Calculated properties

Q: What does DFT (PBE) give for CdMnTe2 (Cmmm) (-1% biaxial strain in the (100) plane)?
A: The largest atomic spin magnetic moment is 4.047 Bohr magnetons, the strain energy Es is 1.682 meV per atom and the mean in-plane stress (negative in compression) is -0.969 GPa.

Task: estimate the PBE0 result for AgFeC2O6 (R-3) (-3% uniaxial strain along [0001]) (remark: not the ground state).
Answer: largest atomic spin magnetic moment 4.121 Bohr magnetons

Task: estimate the PBE+U result for CaTi₂Cr₂O₉ (Pmmn).
Answer: largest atomic spin magnetic moment 2.090 Bohr magnetons

Task: estimate the r2SCAN meta-GGA result for Ba₃ZnV₂O₉ (P3̄m1).
Answer: largest atomic spin magnetic moment 0.000 Bohr magnetons

Task: estimate the r2SCAN meta-GGA result for Sr4Ni3F14 (P-62m).
Answer: largest atomic spin magnetic moment 1.760 Bohr magnetons

Q: What does DFT (PBEsol) give for an atomically thin sheet of MnFeP₂Se₆?
A: The largest atomic spin magnetic moment is 4.003 Bohr magnetons.

Q: What does PBE+U give for Gd3Ag4Pb4 (C2/m)?
A: The largest atomic spin magnetic moment is 6.950 Bohr magnetons.

Task: estimate the DFT (PBE) result for ilmenite-type MnSnO₃ (R3̄).
Answer: largest atomic spin magnetic moment 4.051 Bohr magnetons

Q: What does rSCAN give for GdYbAl2O6 (P-3m1) (at 10 GPa) (remark: 4f moments left out)?
A: The largest atomic spin magnetic moment is 6.736 Bohr magnetons.

Task: estimate the r2SCAN meta-GGA result for Li₃Ni₃MnO₈ (C2/m).
Answer: largest atomic spin magnetic moment 2.890 Bohr magnetons

Q: What does DFT (PBEsol) give for Sc₂BiFeO₆ (Cm) (+2% biaxial strain in (001), no Poisson relaxation)?
A: The largest atomic spin magnetic moment is 3.834 Bohr magnetons, the strain energy Es is 4.360 meV per atom and the mean in-plane stress (negative in compression) is 2.362 GPa.

Q: What does PBE+U give for Gd3CoNi (C2/m)?
A: The largest atomic spin magnetic moment is 7.080 Bohr magnetons.

Task: estimate the PBE+U result for Co2ZnNb2O8 (C2/c).
Answer: largest atomic spin magnetic moment 2.680 Bohr magnetons

Task: estimate the r2SCAN meta-GGA result for HgMnTe₂ (Cm).
Answer: largest atomic spin magnetic moment 4.364 Bohr magnetons

Q: What does DFT (PBE) give for La2Fe3Ge5 (Ibam)?
A: The largest atomic spin magnetic moment is 2.080 Bohr magnetons.

Q: What does HSEsol give for Sr₂MnFeO₆ (P4/mmm) ((100)-plane biaxial strain: +1.6%)?
A: The largest atomic spin magnetic moment is 3.604 Bohr magnetons.

Q: What does PBE+U give for CuFeHf2O6 (R3)?
A: The largest atomic spin magnetic moment is 4.270 Bohr magnetons.

Q: What does PBE+U give for EuTiSi₂O₇ (Cmcm)?
A: The largest atomic spin magnetic moment is 6.740 Bohr magnetons.

Q: What does HSE06 hybrid DFT give for LuVHg (Fmm2) ((010)-plane biaxial strain: -3%)?
A: The largest atomic spin magnetic moment is 2.897 Bohr magnetons.

Task: estimate the PBE+U result for AgZnFeF₆ (P321).
Answer: largest atomic spin magnetic moment 4.420 Bohr magnetons

Experimentally, BaMnSb2 (I4/mmm) has an ordered moment of 3.95 μB (for Mn, at 4 K, by neutron diffraction, on a single crystal).
Task: estimate the DFT (PBE) result for BaMnSb₂ (I4/mmm).
Answer: largest atomic spin magnetic moment 3.770 Bohr magnetons

Task: estimate the DFT (PBEsol) result for an atomically thin sheet of CoCl₂.
Answer: largest atomic spin magnetic moment 2.471 Bohr magnetons

Task: estimate the r2SCAN meta-GGA result for RbK₂Fe₃F₉ (P6₃/mmc).
Answer: largest atomic spin magnetic moment 3.710 Bohr magnetons

When CuMnO2 (triclinic low-temperature crednerite (C-1 setting), P-1) at ambient pressure is measured, the ordered moment is 3.03 μB (for Mn, 4 K, neutron powder diffraction).
Task: estimate the HSE06 hybrid DFT result for CuMnO2 (P-1) (at 5 GPa).
Answer: largest atomic spin magnetic moment 3.722 Bohr magnetons

Q: What does DFT (PBEsol) give for VCuCl₂F (C2/m) (pressurized to 4.5 GPa) (remark: doubtful: it relaxed to a cell whose proportions differ from the given one's by over 8%)?
A: The largest atomic spin magnetic moment is 2.264 Bohr magnetons.

Q: What does DFT (PBE) give for SrNi₂AuIn₃ (Pmmn)?
A: The largest atomic spin magnetic moment is 0.000 Bohr magnetons.

Task: estimate the DFT (PBEsol) result for Na6MnCl8 (Fm-3m) (-3% uniaxial strain along [110]).
Answer: largest atomic spin magnetic moment 4.333 Bohr magnetons, strain energy Es 2.095 meV per atom and applied uniaxial stress (σ > 0 for tension) -0.979 GPa

In the lab, CaCo3Ti4O12 (Im-3) shows an ordered moment of 3.76 μB (for Co, 1.6 K, neutron powder diffraction).
Task: estimate the PBE+U result for CaCo₃Ti₄O₁₂ (Im3̄).
Answer: largest atomic spin magnetic moment 2.700 Bohr magnetons

Task: estimate the PBE+U result for Eu₂Cu₂Cd (P4/mbm).
Answer: largest atomic spin magnetic moment 6.760 Bohr magnetons

Task: estimate the PBE+U result for EuZn₃Si₃ (P6₃/mmc).
Answer: largest atomic spin magnetic moment 6.720 Bohr magnetons

Task: estimate the DFT (PBE) result for SrCo₉Pb₂ (P4/mbm).
Answer: largest atomic spin magnetic moment 1.640 Bohr magnetons

Task: estimate the HSE03 result for Li₂CrTe₂ (P4̄m2).
Answer: largest atomic spin magnetic moment 3.961 Bohr magnetons